DFT results

GW (G0W0@PBEsol) run on GeSiO4 (Cmmm) finished: calculated E_g = 5.57 eV
optB86b-vdW run on Pb1 S1 Se2 Sn2 (P-3m1), -2.4% (11-20) biaxial strain finished: energy relative to the unstrained structure = 10.46 meV per atom, direction-averaged in-plane stress σ_ip (positive for tension) = -2.617 GPa
PBE+D3 run on Mg1 S1 (P63mc), +2.4% (0001) biaxial strain finished: atomic volume = 23.6 Å^3/atom; vs experimental value: unstrained Mg1 S1 (Fm-3m): volume 17.61 Å³/atom (diffraction)
PBEsol run on Cr2 Mn1 Sb3 (P-3m1) finished: DOS near E_F (about ±0.4 eV) = 0.635 states/eV per atom, spin polarisation of the electronic states near the Fermi level = 6.71 %, largest local magnetic moment (spin contribution) = 2.772 μ_B